AgCs₂SbCl₆ double perovskite, under biaxial strain of +2.4% in the (111) plane / DFT (r2SCAN) / lattice parameter a 10.78 Å / density ρ 3.761 g/cm^3 / mean NN distance 2.885 Å / minimum first-shell distance around Ag 2.729 Å / distance from silver to the furthest atom in its first coordination sphere 2.729 Å / out-of-plane strain normal to (111) -2.495 %; vs experimental value: unstrained AgCs2SbCl6 (Fm-3m): a = 10.713 Å (powder X-ray diffraction)
tetragonal HfSiC₂ in P4̄m2 / DFT (r2SCAN) / lattice parameter a 3.299 Å / unit-cell parameter c 4.794 Å / density ρ 7.338 g/cm^3 / mean NN distance 1.996 Å
L12 Pd₃Ti / DFT (PBEsol) / lattice parameter a 3.867 Å / density ρ 10.54 g/cm^3 / mean NN distance 2.735 Å / minimum first-shell distance around Ti 2.735 Å / distance from titanium to the furthest atom in its first coordination sphere 2.735 Å; vs experimental value: a = 3.82 Å (diffraction)
tetragonal GeSi₃ in P4̄m2, under biaxial strain of -2.4% in the (001) plane / DFT (r2SCAN) / lattice parameter a 3.791 Å / unit-cell parameter c 5.581 Å / density ρ 3.248 g/cm^3 / mean NN distance 2.346 Å / minimum first-shell distance around Si 2.338 Å / distance from silicon to the furthest atom in its first coordination sphere 2.370 Å
rhombohedral Ga₂SeS in R3m / rev-vdW-DF2 / lattice parameter a 3.698 Å / unit-cell parameter c 23.57 Å / density ρ 4.469 g/cm^3 / mean NN distance 2.417 Å
D022 HfAl3 in I4/mmm / DFT (PBEsol) / lattice parameter a 3.912 Å / unit-cell parameter c 8.840 Å / density ρ 6.370 g/cm^3 / mean NN distance 2.766 Å; vs experimental value: a = 3.893, c = 8.925 Å (D022)
tetragonal Zn₂HgTe₃ in I4̄m2 / DFT (PBEsol) / lattice parameter a 4.390 Å / unit-cell parameter c 18.71 Å / density ρ 6.580 g/cm^3 / mean NN distance 2.665 Å
chalcopyrite AlCuS₂ in I4̄2d / DFT (PBEsol) / lattice parameter a 5.258 Å / unit-cell parameter c 10.46 Å / density ρ 3.552 g/cm^3 / mean NN distance 2.269 Å / average distance from Cu to its 4 nearest neighbors 2.279 Å; vs experimental value: a = 5.323 Å, density 3.47 g/cm³ (chalcopyrite)
hexagonal HfB₂, -2.4% strain applied along the [0001] axis / DFT (PBEsol) / lattice parameter a 3.142 Å / unit-cell parameter c 3.365 Å / density ρ 11.55 g/cm^3 / mean NN distance 2.034 Å / minimum first-shell distance around B 1.814 Å / distance from boron to the furthest atom in its first coordination sphere 1.814 Å; vs experimental value: unstrained HfB2 (AlB2 type, P6/mmm): a = 3.142, c = 3.477 Å; unstrained HfB2 (hexagonal, P6/mmm): density 11.19 g/cm³ (theoretical density)
δ-TiH2 in Fm-3m, at 2 GPa / DFT (PBEsol) / lattice parameter a 4.357 Å / density ρ 4.005 g/cm^3 / mean NN distance 1.887 Å / minimum first-shell distance around H 1.887 Å / distance from hydrogen to the furthest atom in its first coordination sphere 1.887 Å / ΔV/V0 -1.277 %; vs experimental value: TiH2 (fcc, Fm-3m) at ambient pressure: density 3.752 g/cm³; TiH2 (γ, face-centred cubic, Fm-3m) at ambient pressure: a = 4.46 Å
TiW2 in I4/mmm / DFT (PBEsol) / lattice parameter a 3.140 Å / unit-cell parameter c 9.490 Å / density ρ 14.75 g/cm^3 / mean NN distance 2.699 Å
Ta3Sb in Pm-3n / DFT (PBEsol) / lattice parameter a 5.239 Å / density ρ 15.35 g/cm^3 / mean NN distance 2.697 Å; vs experimental value: a = 5.26 Å (A15)
rock-salt HfC in Fm3̄m, under 4 GPa pressure / DFT (PBEsol) / lattice parameter a 4.583 Å / density ρ 13.14 g/cm^3 / mean NN distance 2.291 Å / minimum first-shell distance around C 2.291 Å / distance from carbon to the furthest atom in its first coordination sphere 2.291 Å / ΔV/V0 -1.549 %; vs experimental value: HfC (Fm-3m) at ambient pressure: a = 4.64 Å; HfC (NaCl type, Fm-3m) at ambient pressure: density 12.6 g/cm³
hexagonal MoWTaP₃ in P6̄ / DFT (PBEsol) / lattice parameter a 5.618 Å / unit-cell parameter c 3.206 Å / density ρ 10.49 g/cm^3 / mean NN distance 2.457 Å
trigonal AlBNP in P3m1 / DFT (PBEsol) / lattice parameter a 3.155 Å / unit-cell parameter c 5.304 Å / density ρ 3.007 g/cm^3 / mean NN distance 1.766 Å / minimum first-shell distance around B 1.594 Å / distance from boron to the furthest atom in its first coordination sphere 1.594 Å
β-AgI, under 1 GPa pressure / DFT (PBEsol) / lattice parameter a 4.516 Å / unit-cell parameter c 7.388 Å / density ρ 5.976 g/cm^3 / mean NN distance 2.767 Å / minimum first-shell distance around Ag 2.767 Å / distance from silver to the furthest atom in its first coordination sphere 2.768 Å; vs experimental value: AgI (iodargyrite, zincite type, P63mc) at ambient pressure: a = 4.596, c = 7.5 Å (298 K, X-ray diffraction); AgI (iodyrite, hexagonal, P63mc) at ambient pressure: density 5.69 g/cm³ (specific gravity)